First-principles data

Q: What does optB88-vdW give for Nb3GaN (Cmcm) (+1.6% biaxial strain in the (001) plane)?
A: The N(E) within ~0.2 eV of EF is 0.487 states/eV per atom.

Task: estimate the AM05 result for Sc4CoAg3 (P4/mmm).
Answer: net magnetic moment μ 0.0 μB per atom

Q: What does r2SCAN give for SrBrCl (Cmmm)?
A: The harmonic average of the effective mass of holes over crystal directions is 2.702 m_0.

Experimentally, unstrained Mg3N2 (Ia-3) has a band gap of 2.8 eV.
Q: What does r2SCANh give for Mg3N2 (P-3m1) (-1.5% biaxial strain in the (11-20) plane)?
A: The calculated VBM–CBM gap is 3.1 eV.